First-principles data

| formula | space group | case | method | remark | result | measured |
|---|---|---|---|---|---|---|
| LiSr2Co3O6 | Fmmm | - | r²SCAN | - | highest spin moment of any atom 1.400 Bohr magnetons | - |
| La2FeAlO6 | Pmmm | - | rev-vdW-DF2 | doubtful | highest spin moment of any atom 1.831 Bohr magnetons | - |
| CoZnTe2 | P-4m2 | - | BLYP | - | highest spin moment of any atom 1.794 Bohr magnetons | - |
| La3Cr5SnO14 | P321 | - | r²SCAN | - | highest spin moment of any atom 2.850 Bohr magnetons | - |
| Mn3SnAs4O16 | Pm | - | PBE+U | - | highest spin moment of any atom 4.590 Bohr magnetons | - |
| manganese metagermanate | R3c | at a pressure of 2.5 GPa | GGA-PBEsol | not the ground state | highest spin moment of any atom 4.423 Bohr magnetons | MnGeO3 (orthorhombic, Pbca) at ambient pressure: ordered moment = 4.37 μB (for Mn, 1.1 K, Mn I site) |
| Ni2VSb | Fm-3m | cell parameters taken from Ni2MnSb | GGA-PBE | - | highest spin moment of any atom 1.430 Bohr magnetons | - |
| CaAgFeF6 | P-31c | - | PBE+U | - | highest spin moment of any atom 4.430 Bohr magnetons | - |
| tolbachite (cupric chloride) | - | - | DFT-LDA | - | highest spin moment of any atom 0.001 Bohr magnetons | ordered moment = 0.5 μB (for Cu, at 2 K, by neutron diffraction, on a powder) |
| NiClI | - | two-dimensional (2D) nanosheet | LDA+U | - | highest spin moment of any atom 1.483 Bohr magnetons | - |
| NbCr3Ni2C | Fd-3m | - | GGA-PBE | - | highest spin moment of any atom 0.000 Bohr magnetons | - |
| Sr3VMnO8 | R3m | under biaxial strain of +3% in the (0001) plane | HSE | - | highest spin moment of any atom 1.790 Bohr magnetons | - |
| Eu2Fe15Ga2B3 | R-3m | - | PBE+U | - | highest spin moment of any atom 6.730 Bohr magnetons | - |
| manganese diiodide | C2/m | [010] axis strained uniaxially by +2.4% | DFT-LDA | - | highest spin moment of any atom 4.173 Bohr magnetons; E_strained − E_unstrained 2.688 meV per atom; uniaxial stress (+ tensile, − compressive) 1.138 GPa | unstrained MnI2 (trigonal, P-3m1): ordered moment = 4.6 μB (for Mn, 1.3 K) |
| NaCu3Cr2F12 | Cmmm | - | r²SCAN | - | highest spin moment of any atom 2.900 Bohr magnetons | - |
| EuMgSi | Pnma | - | PBE+U | - | highest spin moment of any atom 6.740 Bohr magnetons | ordered moment = 6.74 μB (for Eu, 5.5 K, neutron powder diffraction) |
| Ba3FeV2O9 | P6_3/mmc | - | PBE+U | - | highest spin moment of any atom 3.740 Bohr magnetons | - |
| YMn8Zn3 | I4_1/amd | - | GGA-PBE | - | highest spin moment of any atom 0.640 Bohr magnetons | - |
| EuSrVO4 | I4mm | [100] axis strained uniaxially by +2% | GGA-PBEsol | - | highest spin moment of any atom 6.416 Bohr magnetons; E_strained − E_unstrained 3.427 meV per atom; uniaxial stress (+ tensile, − compressive) 4.376 GPa | - |
| Li5Ni2Fe5O12 | C2 | - | PBE+U | - | highest spin moment of any atom 4.260 Bohr magnetons | - |
| EuZn2PAs | P3m1 | +3.6% [11-20]/[1-100] shear strain | GGA-PBE | - | highest spin moment of any atom 6.562 Bohr magnetons; E_strained − E_unstrained 3.577 meV per atom; shear stress component 1.515 GPa | - |
| Sr2Fe2O5 | Ima2 | opposite spins on successive (100) layers | GGA-PBEsol | - | highest spin moment of any atom 3.598 Bohr magnetons; energy relative to the ferromagnetically initialized state -104.7 meV per Fe atom | Sr2Fe2O5 (Pnma): ordered moment = 4.5 μB (for Fe, 77 K) |
| goethite (HFeO2) | Pnma | - | GGA-PBE | - | highest spin moment of any atom 3.398 Bohr magnetons | ordered moment = 3.8 μB (powder, for Fe, quoted from Bocquet and Kennedy) |
| BaSrFeBiO6 | F-43m | +3.6% biaxial strain in the (001) plane, other dimensions held | GGA-PBEsol | not the ground state | highest spin moment of any atom 2.548 Bohr magnetons; direction-averaged in-plane stress σ_ip (positive for tension) 9.560 GPa | - |
| MgY2VO6 | P2_1/c | - | r²SCAN | - | highest spin moment of any atom 0.970 Bohr magnetons | - |
| K2CoI4 | P2_1/m | under biaxial strain of +1.6% in the (001) plane | GGA-PBEsol | - | highest spin moment of any atom 2.229 Bohr magnetons; E_strained − E_unstrained 0.726 meV per atom; direction-averaged in-plane stress σ_ip (positive for tension) 0.197 GPa | - |
| NaCuMnF6 | P4_2nm | - | r²SCAN | - | highest spin moment of any atom 3.770 Bohr magnetons | - |
| KFeTe2 | C2/c | +1.5% biaxial strain in the (010) plane | PBE+U | - | highest spin moment of any atom 3.518 Bohr magnetons | - |
| CdMnSeTe | Cm | - | GGA-PBEsol | - | highest spin moment of any atom 4.311 Bohr magnetons | - |
| Ca2MnCr3O9 | P2_1/m | - | r²SCAN | - | highest spin moment of any atom 4.020 Bohr magnetons | - |
| Ba2CuWO6 | I4/m | - | r²SCAN | - | highest spin moment of any atom 0.693 Bohr magnetons | - |
| NaLaMnO4 | P4/nmm | - | PBE+U | - | highest spin moment of any atom 2.970 Bohr magnetons | - |